Calculated properties

optB88-vdW predicts that a neutral Ru vacancy (next to 8 Si) in Ru8GeSi7 [P4/mmm] (32-atom cell, from the pure elements) (remark: doubtful: it includes the strain energy of another functional's geometry) has a defect formation energy of 1.93 eV.
r²SCAN+SOC predicts that the (100) surface of AuPdLaGe₂ [P4/nmm] (8.8 Å thick film) has a density of states within about 0.2 eV of the Fermi level of 0.608 states/eV per atom.
DFT (PBEsol) gives the (001) surface of Al₃V₂ [P4₁32] (8.3 Å thick film) a work function of 4.26 eV.
r²SCAN-L predicts that a neutral magnesium-on-lanthanum antisite (Mg_La) in Sn₆LaMg [P4/mmm] (supercell size: 32 atoms, reference: pure elements) (remark: doubtful: it includes the strain energy of another functional's geometry) has a defect formation energy of 3.01 eV.
WC gives Cu₄Pt₃Co [P1̄] a density of states within about 0.4 eV of the Fermi level of 0.734 states/eV per atom, a spin polarisation near the Fermi level of -41.96 % and a largest spin moment on one atom of 1.739 μB.
r2SCAN meta-GGA gives MgY2Zn3Cd [Cm] a density of 5.772 g/cm³, a mean distance to the nearest neighbour of 2.764 Å, a lattice constant a of 10.37 Å, a lattice constant b of 4.537 Å, a lattice constant c of 6.561 Å and a β of the conventional cell of 107.8 °.
HSE06 hybrid DFT gives aluminum on the zinc site (Al_Zn) (site 1 of 2) in Zn₄MgTe₅ [I4̄m2] (site fraction 1/12) a theoretical widest gap near the Fermi level of 2.067 eV and a theoretical gap between filled and empty levels of 0.000 eV.
PBEsol+DMFT predicts that Pb₃Fe₂V [Cmmm] has a largest lasting moment of a d shell in the paramagnet of 2.211 μB and a largest instantaneous moment of a d shell of 2.532 μB.
vdW-DF3-opt2 predicts that the (100) surface of NiHf₃Ge₂ [Pnma] (10.6 Å thick film) has a density of states within about 0.2 eV of the Fermi level of 0.686 states/eV per atom.
PET-OMat-S (machine-learned potential) gives the (101̄0) surface of Al₄MgSr [P6/mmm] (12.0 Å thick film) a surface energy of 0.87 J/m².
r²SCAN+SOC gives the (110) surface of Al₂Ag₂Sr [P4/nmm] (6.6 Å thick film) (remark: doubtful: it includes the strain energy of another functional's geometry) a surface energy of 0.92 J/m².
r²SCAN+SOC predicts that the (100) surface of Mo₄TaTi [Cmmm] (8.9 Å thick film) has a work function of 4.52 eV.
r2SCAN meta-GGA predicts that a neutral rubidium vacancy defect (v_Rb) (8-fold site) in Rb₂As₃ [Fmmm] (supercell size: 30 atoms) has a theoretical widest gap near the Fermi level of 0.749 eV and a theoretical gap between filled and empty levels of 0.000 eV.
r²SCAN+rVV10 gives the (0001) surface of Zn₄Cu₂Mg [R3̄m] (12.4 Å thick film) a density of states within about 0.2 eV of the Fermi level of 0.285 states/eV per atom.
HSE06 hybrid DFT predicts that the (010) surface of AlSc₂Y₃N₆ [C2/m] (4.9 Å thick film) has an ionization potential of 2.96 eV.
DFT (PBEsol) gives the (100) surface of AgAs₂ [P2₁/c] (11.7 Å thick film) a surface energy of 0.32 J/m².
HISS gives Co₂C [Pnnm] a theoretical band gap of 0.00 eV.
MS2 predicts that Ni₂Cu₂PdSc [Imm2] (remark: doubtful: it includes the strain energy of another functional's geometry) has an energy of mixing from ScPdNi4 and ScPdCu4 in the F-43m structure of -2.506 meV/atom.
DFT (PBEsol) gives MgAg3Zn3 [P63/m] an energy of formation of -0.11 eV per atom.
PET-OMat-S (machine-learned potential) gives Li3In2 [R-3m] a volume of 19.0 Å³ per atom. As measured, Li3In2 (R-3m) has a volume of 19.18 Å³/atom (diffraction).
HSE06 hybrid DFT gives CrB-type YGe [Cmcm] a density of states within about 0.2 eV of the Fermi level of 0.384 states/eV per atom and a mean Fermi velocity of 6.052 10⁵ m/s.
r2SCAN meta-GGA gives Hf5NbN6 [P-6m2] a density of states within about 0.4 eV of the Fermi level of 0.252 states/eV per atom.
HSE06 hybrid DFT predicts that a (112̄0) slab of PdPtLa₂ (thickness ≈ 8 Å, indexed as {110} in the underlying cubic cell) (remark: doubtful: this k-mesh is coarse for a metal) has a work function of 3.20 eV.
rev-vdW-DF2 gives antimony on the niobium site (Sb_Nb) in MoNbSe₂Te₂ [P6̄m2] (site fraction 1/4) a density of states within about 0.4 eV of the Fermi level of 0.425 states/eV per atom.
DFT (PBEsol) predicts that the (110) surface of Sn₄Ni₂Co [C2/m] (7.6 Å thick film) has a density of states within about 0.2 eV of the Fermi level of 0.762 states/eV per atom.
HSE06 hybrid DFT gives a neutral aluminum-on-cobalt antisite (Al_Co) in Al₃AgCo₂ [P4/mmm] (supercell size: 24 atoms, reference: pure elements) (remark: doubtful: it includes the strain energy of another functional's geometry) a defect formation energy of 0.19 eV.
B3LYP gives SnCa₂SiO₆ [C2/m] (remark: doubtful: the cell and its end members may not have kept one structure) an energy of mixing from CaSnO3 and CaSiO3 in the Cmcm structure of 47.29 meV/atom.
MACE-MPA-0 (machine-learned potential) gives Ni₃Sr₂ [P3̄m1] a lowest optical phonon at the zone centre (negative if imaginary) of 50.10 cm⁻¹.
PBEsol+SOC predicts that GaRh₂Mn [Fm3̄m] has a theoretical band gap of 0.00 eV.
r²SCAN+SOC gives GaPdSc [P6̄m2] a density of states within about 0.2 eV of the Fermi level of 0.545 states/eV per atom and a mean Fermi velocity of 4.661 10⁵ m/s.
r2SCAN meta-GGA predicts that the (112̄0) surface of BiCaKI₆ [P312] (11.8 Å thick film) has a theoretical band gap of 2.14 eV.
r2SCAN meta-GGA gives a neutral Co vacancy (site 5 of 6) in Co3Cu2 [Cm] (30-atom cell) a mean outward shift of the defect site's first shell of neighbours of -0.014 Å and a largest shift of a host atom of 0.058 Å.